Calculated properties

With DFT-HSE06, we obtain for Pb₅BaO₆ (C2/m) a volume per atom of 19.3 Å³/atom.
With rigid-ion Morse (force field), we obtain for MgZnO2 (Cm) a volume per atom of 11.8 Å³/atom.
With DFT-HSE06, we obtain for Ni₃Pd (C2/m) (spin-unpolarized) a theoretical energy band gap of 0.00 eV.
With DFT (LDA), we obtain for AgS₂O₅ (C2/c) a theoretical energy band gap of 0.00 eV.
Calculations on BiScPb₂O₆ (Fm-3m) with DFT-PBEsol (remark: without LO-TO splitting) yield a highest-frequency Γ mode without LO–TO splitting of 753 cm-1.
With DFT-r2SCAN, we obtain for CsTlIn2ICl3 (P1) (P1 order with 45% unlike pairs) a heat of formation of -1.25 eV/atom.
With DFT-PBEsol, we obtain for Ba₂GeSe₄ (P2₁/m) ((100) biaxial strain, ε = +3%) an effective mass of electrons of 0.32 m_0.
Calculations on C₂₀H₂₄N₄O₁₀ (P-1) with HSE06+D3 yield a cell parameter a of 7.872 Å, a lattice parameter c of 12.58 Å, a crystallographic density D_x of 1.484 g/cc, an average nearest-neighbour interatomic distance of 1.143 Å, a shortest H–neighbor distance in the first coordination shell of 0.980 Å and a maximum first-shell bond length around hydrogen of 1.093 Å. Experiment gives it a = 7.981, b = 12.549, c = 12.711 Å (single crystal, 90 K, single-crystal X-ray diffraction, on the paper's own axes).
With DFT-PBEsol, we obtain for indium sulfide (R-3c) (+1% [11-20] uniaxial strain) a theoretical energy band gap of 0.42 eV. In experiments on unstrained In2S3 (β, I41/amd), the band gap is 2.0 eV (direct).
Calculations on GaIn₅P₃Sb₃ (P3m1) with MACE-MPA-0 (machine-learned potential) yield a second-order elastic constant C44 of 15.86 GPa, a Poisson's ratio (Hill) of 0.330, an empirically estimated Vickers hardness of 2.831 GPa, a polycrystalline longitudinal elastic wave velocity v_l of 3.822 km s⁻¹, a transverse acoustic velocity v_T in polycrystalline form of 1.927 km s⁻¹ and a θ_D from the mean sound velocity of 206.6 K.
With OFR2, we obtain for Hf2SnS4Se2 (P3m1) an effective mass of electrons of 0.49 m_0.
With DFT-r2SCAN, we obtain for SiC₂N₄ (Pn-3m) ((001) biaxial strain, ε = +2%) an elastic strain energy of -0.448 meV per atom and an avg. in-plane stress (+ = tension) of -0.200 GPa.